Computed values

rutile SnO₂ by rigid-ion Morse (force field) → c44 125.5 GPa, ν_VRH 0.269, isotropic aggregate V_P 7.277 km s⁻¹, polycrystalline shear wave velocity 4.091 km s⁻¹, elastic Debye temperature θ_D 592.5 K; vs experimental value: C44 = 103.1 GPa (single crystal, 300 K), Poisson's ratio = 0.29 (298 K), longitudinal speed of sound = 7.062 km/s (rutile, 298 K, Hill average from single-crystal constants, ultrasonic pulse), transverse speed of sound = 3.4 km/s (cassiterite), Debye temperature = 570 K
Hf₂Ru (space group P4/mmm) by rSCAN → density of states N(E) averaged over approximately E_F ± 0.4 eV 0.679 states/eV per atom
Mg2Rh2Ga3 (space group C2/m) by PET-OMat-S (machine-learned potential) → elastic Debye temperature θ_D 306.4 K
Mg₂Ga₂S₅, sheet by MS0 (remark: doubtful: it includes the strain energy of another functional's geometry) → ΔH_f -1.1 eV per atom
TaVIr₂ (space group P4/mmm), 1/1 superlattice by DFT-r2SCAN → density of states N(E) averaged over approximately E_F ± 0.4 eV 0.801 states/eV per atom
HfLi₂AgAuHg (space group Pc), 2/2 superlattice by DFT-r2SCAN → volumetric mass density 10.77 g/cm3, average nearest-neighbor distance 2.723 Å, unit-cell parameter a 7.130 Å, cell parameter along the b axis 6.476 Å, lattice parameter c 9.831 Å, lattice angle β of the conventional cell 108.5 degrees
Sr2La2CoRh (space group Amm2), 1 + 1 superlattice by DFT-r2SCAN → density of states N(E) averaged over approximately E_F ± 0.4 eV 0.954 states/eV per atom
Po₂Bi₂S, sheet, bilayer, 180° twist, Po on top of Po by HSE06+D3 → calculated band-gap energy 0.8 eV
Pd2AlGa (space group P4/mmm), 2 + 2 superlattice by DFT-r2SCAN → elastic Debye temperature θ_D 292.2 K
trigonal BaSi2 (space group P-3m1) by DFT-PBEsol → density of states N(E) averaged over approximately E_F ± 0.4 eV 0.374 states/eV per atom
Ba₂Ag₂BiSb (space group P-6m2), 1/1 superlattice by DFT-r2SCAN → VRH shear modulus G 26.54 GPa, Young's modulus (Voigt–Reuss–Hill average) 65.46 GPa, highest zone-center phonon frequency of the computed cell 131.4 cm-1, ν_VRH 0.233, isotropic aggregate V_P 3.311 km s⁻¹, polycrystalline shear wave velocity 1.953 km s⁻¹
VRuNiPt (space group Pmmm) by MACE-MPA-0 (machine-learned potential) → ΔH_f -0.3 eV per atom
YHf2C3 (space group P-3m1) by AM05 (remark: doubtful: it includes the strain energy of another functional's geometry) → ΔH_f -0.7 eV per atom
Sc₄Hf₂TlIn (space group P4/mmm), 1/1 superlattice by TPSS (remark: doubtful: it includes the strain energy of another functional's geometry) → ΔH_f -0.2 eV per atom
Cu₂Zn₂Ge (space group P-3m1) by DFT-PBEsol → density of states N(E) averaged over approximately E_F ± 0.4 eV 0.238 states/eV per atom, highest zone-center phonon frequency of the computed cell 233.4 cm-1
Cs₃RbK₂BiAs (space group P3m1), 1/1 superlattice by DFT-PBEsol → mean atomic volume 46 Å³/atom
Nb2S (space group P4/nmm) by rVV10 → density of states N(E) averaged over approximately E_F ± 0.4 eV 0.627 states/eV per atom
SrCuGaN (space group P4/nmm) by PBEsol+D3(BJ)-ATM → density of states N(E) averaged over approximately E_F ± 0.4 eV 0.307 states/eV per atom
BaSrO₄ (space group C2/m), 1/1 superlattice by BEEF-vdW → electron effective mass m* 0.63 m_e
Sc3PS2 (space group Immm) by DFT (LDA) → density of states N(E) averaged over approximately E_F ± 0.4 eV 0.439 states/eV per atom
B₂AsP (space group Pmc2₁) by DFT-r2SCAN → ΔH_f -0.3 eV per atom
NbPt₃ (space group I4/mmm) by RPA@r²SCAN → ΔH_f -0.7 eV per atom
MgHfZrIn (space group Pmmm), 2/2 superlattice by r²SCAN+SOC (remark: doubtful: it includes the strain energy of another functional's geometry) → ΔH_f -0.2 eV per atom
GdNiGe (space group P63/mmc) by DFT-PBEsol → unit-cell parameter a 4.166 Å, lattice parameter c 7.210 Å, volumetric mass density 8.845 g/cm3, average nearest-neighbor distance 2.605 Å, mean separation ⟨d⟩ between germanium and its 3 closest neighbors 2.405 Å
CaMg₂InO (space group P4/mmm) by DFT-r2SCAN → ΔH_f -1.2 eV per atom
HfW₂N (space group P4/nmm) by TPSS → density of states N(E) averaged over approximately E_F ± 0.4 eV 0.482 states/eV per atom
VCrN (space group P31m), 1/1 superlattice by PET-OMat-S (machine-learned potential) → VRH shear modulus G 126.3 GPa, Young's modulus (Voigt–Reuss–Hill average) 326.4 GPa, highest zone-center phonon frequency of the computed cell 675.8 cm-1, ν_VRH 0.292, isotropic aggregate V_P 8.163 km s⁻¹, polycrystalline shear wave velocity 4.424 km s⁻¹
RbKCu₂C₄ (space group P-4m2), 1/1 superlattice by DFT-PBEsol → ΔH_f 0.4 eV per atom
Zr2Co (space group I4/mmm) by revTPSS → density of states N(E) averaged over approximately E_F ± 0.4 eV 0.979 states/eV per atom, near-E_F spin polarization -8.65 %, maximum spin magnetic moment on a single atom 1.260 μ_B
InBiV2O8 (space group I-4), 1 + 1 superlattice by DFT-r2SCAN → ΔH_f -2.2 eV per atom
HfFeIrGa (space group F-43m) by HSEsol → calculated band-gap energy 1.0 eV
AuNiO₂ (space group R-3m) by PET-OMat-S (machine-learned potential) → mean atomic volume 12 Å³/atom